Calculated properties

We ran hybrid DFT (HSE06) on Ca4SbBr5 (C2/m) and found that its unit cell dimension a is 18.72 Å, its lattice constant b is 4.377 Å, its cell length c is 8.639 Å, its calculated density is 3.305 g/cm3, its average nearest-neighbor distance is 2.970 Å and its lattice parameter β (conventional cell) is 104.6 degrees.
We ran DFT-PBEsol on the Fe-Co-Pt-Ni compound Fe3CoPt2Ni2 (Pmmm) (uniaxially strained by +1.5% along [100]) and found that its mean atomic volume is 12.1 Å^3/atom.
We ran evGW0@PBEsol on Ga2B3N5 (Cm) ((010)-plane biaxial strain: -1.5%) and found that its calculated lowest direct bandgap is 5.266 eV.
When In2CaF4 (I4/mmm) is calculated with r²SCAN+rVV10, the electron effective mass m* is 0.32 mₑ.
When Rb2N2F (C2/m) is calculated with DFT (r2SCAN), the avg. NN distance at the Rb site (8 neighbors) is 2.975 Å.
When Si2BGe (C2/m) is calculated with LDA (VWN), the average band velocity magnitude at E_F is 8.398 10⁵ m/s.
When Sc2S3 (scandium sulfide) (Fddd) ((001) biaxial strain, ε_∥ = +2.4%, ε_⊥ = 0) is calculated with SevenNet-l3i5 (machine-learned potential), the strain energy is 9.198 meV/atom and the mean in-plane normal stress in the tension-positive convention is 2.703 GPa.
When Ta3Nb7 (C2/m) (+0.5% biaxial strain in the (010) plane) is calculated with PET-MAD-S 1.6 (machine-learned potential), the strain energy is 0.255 meV/atom and the mean in-plane normal stress in the tension-positive convention is 0.459 GPa.
When the Fe-Co-Ni compound FeCoNi4 (C2/m) is calculated with MACE-MPA-0 (machine-learned potential), the formation enthalpy is -0.04 eV/atom.
We ran rSCAN on Ti2Cl3Br3 (Amm2) and found that its optical transition energy (median) is 3.526 eV.
We ran r²SCAN+D3(BJ) on SiSe2 (Pa-3) and found that its density of states N(E) averaged over approximately E_F ± 0.4 eV is 0.344 states/eV per atom and its relative energy vs. the P21/c polymorph is 488.5 meV/atom.
When the W-Au compound WAu3 (Pmmn) is calculated with DFT (r2SCAN), the compression modulus is 199 GPa.
When Al3B5P5As3 (P3m1) is calculated with PET-OMAD-S (machine-learned potential), the formation enthalpy is -0.12 eV/atom.
We ran DFT (LDA) on LiBi4Nb3O14 (lithium bismuth niobium oxide) (C2/c) ([001], [010] shear strain component = +3%) and found that its hole eff. mass (directional harmonic avg.) is 1.274 mₑ.
When the La-Lu-Mn-Al compound LaLuMn2Al6 (Fm-3m) is calculated with DFT (r2SCAN), the density of states N(E) averaged over approximately E_F ± 0.2 eV is 0.312 states/eV per atom, the Voigt–Reuss–Hill shear modulus is 50.43 GPa, the VRH Young's modulus is 128.1 GPa, the elastic tensor component C11 is 250.1 GPa, the elastic tensor component C12 is 14.24 GPa and the elastic tensor component C44 is 26.16 GPa.
When HfCoSi (Pnma) (+2% biaxial strain in the (010) plane) is calculated with DFT (r2SCAN), the mean atomic volume is 14.5 Å^3/atom.
When Sr2Ni3ZnGe4 (strontium nickel zinc germanide) (P-4m2) (in the Sr2Pt3ZnGe4 lattice) is calculated with DFT (r2SCAN), the average nearest-neighbor distance is 2.694 Å and the mean distance between the Ni site and its first-shell neighbors is 2.526 Å.
Experimentally, V (Im-3m) has a volume of 13.83 Å³/atom (diffraction). We ran TM on body-centered cubic V and found that its mean atomic volume is 13.4 Å^3/atom.
When Cr2InTaO6 (chromium indium tantalum oxide) (R3) is calculated with DFT (r2SCAN), the mean atomic volume is 11.5 Å^3/atom.
We ran DFT-PBEsol on ScAg5As (scandium silver arsenide) (P4/mmm) and found that its mean atomic volume is 18.6 Å^3/atom.
We ran BLYP on Nb2C (niobium carbide) (P-3m1) and found that its density of states N(E) averaged over approximately E_F ± 0.2 eV is 0.506 states/eV per atom and its average band velocity magnitude at E_F is 2.844 10⁵ m/s.
We ran PET-OMAD-S (machine-learned potential) on Y8Te3 (yttrium telluride) (C2/m) ((100)-plane biaxial strain: -1%) and found that its strain energy is 1.720 meV/atom and its mean in-plane normal stress in the tension-positive convention is -0.970 GPa.
When the Hg-Cu compound HgCu8 (I4/mmm) is calculated with MS-B86bl, the density of states N(E) averaged over approximately E_F ± 0.2 eV is 0.302 states/eV per atom.
We ran SevenNet-l3i5+D3(BJ) (machine-learned potential) on C4H6N2S2Ge (Pmmn) (remark: doubtful: it relaxed to a cell whose proportions differ from the given one's by over 8%) and found that its formation enthalpy is -0.06 eV/atom.
We ran SOGGA on FeSeO (P21/c) (at 20 GPa) and found that its calculated lowest direct bandgap is 0.725 eV.
When CoCl3 (cobalt chloride) (C2/m) is calculated with GW (G₀W₀@HSE06), the strong-absorption onset (α = 10 μm⁻¹) is 4.686 eV, the 589 nm reflectivity is 13.31 %, the index of refraction n for 589 nm light is 2.149, the extinction coefficient at 589 nm is 0.000, the index of refraction n for 193 nm light is 2.309 and the extinction coefficient at 193 nm is 1.600.
We ran r²SCAN+D4 on C4H4N8 (P21/c) (under 4 GPa) (remark: doubtful) and found that its hole eff. mass (directional harmonic avg.) is 2.204 mₑ.
We ran DFT-PBEsol on Y4Ta2O11 (yttrium tantalum oxide) (P-1) (remark: doubtful: the cell isn't fully relaxed) and found that its hole eff. mass (directional harmonic avg.) is 3.575 mₑ.
We ran M06-SX on C16H10HgN4O2 (P-1) (under 4 GPa) and found that its calculated lowest direct bandgap is 2.548 eV.
We ran DFT (r2SCAN) on Ga6NP4As (P3m1) and found that its mean atomic volume is 19.1 Å^3/atom.
We ran EAM (force field) on the Pt-Ni-Al compound Pt3Ni2Al (Cmmm) (remark: without LO-TO splitting) and found that its highest optical phonon frequency at Γ is 291 cm⁻¹.
We ran DFT-PBEsol on the Co-Ni compound Co2Ni (P-3m1) and found that its formation enthalpy is 0.00 eV/atom.